DFT-r2SCAN run on RuV2WO10 (#31), +2% biaxial strain parallel to (001) (remark: doubtful: the average over energy may be far from the value at the Fermi level itself, and can even change the other way) finished: electronic DOS in a window of about ±0.4 eV centered on the Fermi energy = 0.231 states/eV per atom
DFT-PBE run on Lu3Ni2Sn2 (#57) finished: maximum spin magnetic moment on a single atom = 0.000 Bohr magnetons
PET-OMAD-S (machine-learned potential) run on ordered Hf0.25Ti0.75Si (#6), ordered, space group Pm, 40% unlike pairs finished: V/N = 15 Å3/atom
MACE-MPA-0 (machine-learned potential) run on TaSiC2 (#186) (remark: without LO-TO splitting) finished: highest-frequency Γ mode without LO–TO splitting = 611 cm⁻¹
PET-MAD-S 1.6 (machine-learned potential) run on Si (#166), under an applied pressure of 10 GPa finished: V/N = 15 Å3/atom [experiment: Si (Fd-3m) at ambient pressure: volume = 20.02 Å³/atom (diffraction)]
DFT-PBEsol run on NiZn3 (#221) finished: bulk modulus = 136 GPa
MACE-MPA-0 (machine-learned potential) run on Heusler MnFe2Al (#225) finished: ΔHf = -0.2 eV per atom
DFT-PBE run on CuAu-ordered GaAlAs2 (P-4m2), +1% biaxial strain in the (001) plane finished: minimum optical phonon frequency ω_min at the Γ point (imaginary modes negative) = 87.23 cm⁻¹